First-principles data

According to BEEF-vdW, IrPTe (Pca21) (at the lattice parameters of IrAsTe) has a calculated Eg^dir of 1.327 eV.

According to PET-OMAD-S+D3(BJ) (machine-learned potential), Pb2CdI6 (P-31m) has a C44 of 8.55 GPa and a ν (Hill average) of 0.320.

At the PET-OMat-S (machine-learned potential) level, La4Au3Li (P4/mmm) shows a C44 of 14.64 GPa, a ν (Hill average) of 0.338, a longitudinal acoustic velocity (polycrystalline average) of 2.745 km/s, a transverse elastic wave velocity in the polycrystal of 1.357 km/s and a Debye temperature (elastic) of 149.6 K.

According to optB86b-vdW, ordered PtS0.25Se1.75 (P3m1) has a DOS near EF (about ±0.4 eV) of 0.243 states/eV per atom.

According to hybrid DFT (HSE06), AuAlS2 (C2/c) has a calculated energy gap of 1.55 eV.

According to PET-OMat-S (machine-learned potential), LaLu3Co4Si4 (I4mm) has a polycrystalline shear modulus in the Voigt-Reuss-Hill approximation of 51.14 GPa, a Young's modulus (Voigt–Reuss–Hill average) of 127.5 GPa, a highest Γ-point phonon frequency of the simulation cell of 365.7 cm^-1, a ΔH_mix relative to LaCoSi (P4/nmm) and LuCoSi (P4/nmm) of 26.37 meV atom⁻¹, a ν (Hill average) of 0.246 and a longitudinal acoustic velocity (polycrystalline average) of 4.335 km/s.

At the AM05 level, TiPd (P4/nmm) shows a calculated energy gap of 0.00 eV.

At the TASK level, As2BaCa8P4 (P1) (remark: doubtful) shows an electron band mass of 0.89 m_0.

According to PET-OMAD-S (machine-learned potential), BaAuSi (Pmma) has a volume per atom of 26.2 A^3/atom.

According to DFT (r2SCAN), C3GeSnV3 (Amm2) has a K0 of 139 GPa.

According to DSH, Na3Se4Ta (I-42m) has a calculated energy gap of 4.27 eV.

According to WC, Ba2O7Ta2 (Imma) has a calculated Eg^dir of 3.198 eV.

At the DFT (PBEsol) level, Al7AuCa2 (P-4m2) shows a resistivity ρ at 300 K of 14.6 uOhm cm.

At the PET-OMat-S (machine-learned potential) level, In2Ga2AlSb5 (R3m) shows a volume per atom of 32.7 A^3/atom.

At the BEEF-vdW level, CTiZr2 (P-6m2) shows a formation enthalpy of -0.43 eV atom⁻¹.

According to DFT (PBEsol), F8Na6Sr (R-3) (remark: without LO-TO splitting) has a highest optical phonon frequency at Γ of 344 cm^-1.

According to DFT (r2SCAN), CsLiS (P4/nmm) has a calculated Eg^dir of 2.941 eV.

According to MACE-MPA-0 (machine-learned potential), Mg6NbV2Pb3 (C2/m) has a K0 of 55 GPa.

According to hybrid DFT (HSE06), Bi2SnZn (I-42d) has a formation enthalpy of 0.03 eV atom⁻¹.

According to r2SCANh, AgCsTe (P63/mmc) has a calculated energy gap of 1.41 eV.

In the lab, MoAs2 (C2) shows a volume of 16.77 Å³/atom (diffraction). According to DFT (PBEsol), molybdenum diarsenide (Cmc21) has a volume per atom of 16.7 A^3/atom.

At the DFT (PBEsol) level, LaPt2Zn3 (P6/mmm) shows a volume per atom of 17.7 A^3/atom.

According to PBEsol+D3, BaMg7O8 (P-6m2) has an electron band mass of 0.28 m_0.

At the PET-OMAD-S (machine-learned potential) level, Zr6Al2GaC3 (C2/m) shows a formation enthalpy of -0.74 eV atom⁻¹.